[rVV10] TiWSTe3 [Cm]: ω_max(Γ) of the simulation cell = 334.1 cm⁻¹
[DFT-PBEsol] In4Al2PAs5 [P3m1]: m_e* = 0.03 m0
[Stillinger-Weber (force field)] ordered ZnS0.5Te0.5 [P3m1], +3% uniaxial strain along [11-20], other dimensions held (remark: without LO-TO splitting): highest Γ-point phonon frequency = 424 cm⁻¹
[vdW-DF-C09] FeCo3Sn8 [P422] (remark: doubtful: it includes the strain energy of another functional's geometry): formation enthalpy = 0.0 eV/atom
[PBEsol on HSE06 bands with spin–orbit coupling] ordered BeS0.5Se0.5 [P-4m2] (remark: doubtful): directionally averaged electron mobility at 300 K = 611.9 cm² V⁻¹ s⁻¹, electron mobility in the ab plane at 300 K = 524.1 cm² V⁻¹ s⁻¹, electron mobility along the c axis at 300 K = 787.6 cm² V⁻¹ s⁻¹, μ_n (∥ stress, 300 K) = 524.1 cm² V⁻¹ s⁻¹, mean electron mobility transverse to the applied stress at 300 K = 655.9 cm² V⁻¹ s⁻¹, directionally averaged hole mobility at 300 K = 228.0 cm² V⁻¹ s⁻¹
[MS-B86bl] wurtzite BeO, +2% biaxial strain in the (10-10) plane: E(ε) − E(0) = 7.886 meV per atom, average in-plane stress (tensile positive) = 9.088 GPa
[DFT-PBEsol] Na2Bi2O2SSe [P4mm], +1.5% uniaxial strain along [001], other dimensions held: E(ε) − E(0) = 1.175 meV per atom, applied uniaxial stress (σ > 0 for tension) = 1.324 GPa
[DFT (LDA)] Mg2ZnC3N6 [C2/m]: volume per atom = 10 Å³ per atom
[DFT (r2SCAN)] beta-Lu2Si2O7, at 4 GPa: static dielectric constant κ = 8
[PET-OMat-S (machine-learned potential)] ordered Mo0.5W1.5Ta [P-3m1]: formation enthalpy = -0.1 eV/atom
[MACE-MPA-0+D3(BJ) (machine-learned potential)] InGa7Se6S2 [P3m1], +2% uniaxial strain along [11-20], other dimensions held: E(ε) − E(0) = 2.411 meV per atom, applied uniaxial stress (σ > 0 for tension) = 1.535 GPa
[DFT (r2SCAN)] GaBAs2 [R3m], -0.5% biaxial strain in the (10-10) plane: cell parameter along the c axis = 18.31 Å, crystal density = 5.311 g/cm^3, average nearest-neighbor distance = 2.172 Å, distance from boron to the closest atom in its first coordination shell = 2.063 Å, maximum first-shell bond length around boron = 2.235 Å, lattice strain perpendicular to the (10-10) planes = 0.240 %
[MACE-MPA-0 (machine-learned potential)] ZrPt6Si4 [P-6m2]: formation enthalpy = -0.8 eV/atom
[DFT (r2SCAN)] MgV2O6 [C2/m], -3.6% uniaxial strain along [100]: polarization-averaged long-wavelength refractive index = 2.002
[MS-PBEl] Mo6B2Ge [P312]: average DOS within approximately ±0.4 eV of the Fermi level = 0.571 states/eV per atom, ΔE_mix vs. P-31m Mo2Ge and P-31m Mo2B = 170.2 meV per atom
[DFT-PBEsol] Au2Cu2SnIn [I4mm]: average DOS within approximately ±0.2 eV of the Fermi level = 0.285 states/eV per atom
[hybrid DFT (HSE06)] Hf2RhAu3 [P4mm], -1% uniaxial strain along [110]: theoretical band gap = 0.0 eV
[GFN1-xTB (tight binding)] cubic BP, -3% biaxial strain in the (110) plane: E(ε) − E(0) = 28.10 meV per atom, average in-plane stress (tensile positive) = -13.06 GPa
[DFT (LDA)] NbRuMo2 [Imm2]: theoretical band gap = 0.0 eV
[PET-OMat-S (machine-learned potential)] ordered Si0.5Ge0.5 [P3m1] (remark: without LO-TO splitting): highest Γ-point phonon frequency = 398 cm⁻¹; vs lab value: Si0.5Ge0.5 (diamond-type random alloy, Fd-3m): highest zone-centre phonon 490 cm⁻¹ (film, 300 K, Raman scattering)
[hybrid DFT (HSE06)] Ti4PAsBiSb [P2/m], -1.5% biaxial strain in the (001) plane: volume per atom = 19 Å³ per atom
[DFT-PBEsol] MgZn2Se3 [Imm2] (remark: without LO-TO splitting): highest Γ-point phonon frequency = 292 cm⁻¹
[BEEF-vdW] Co3RuPd4Si4 [I-42m] (remark: doubtful: it includes the strain energy of another functional's geometry): ΔE_mix vs. P4/nmm CoPdSi and P4/nmm RuPdSi = 4.278 meV per atom
[HSEsol] TaBTe [R-3m]: average DOS within approximately ±0.2 eV of the Fermi level = 0.175 states/eV per atom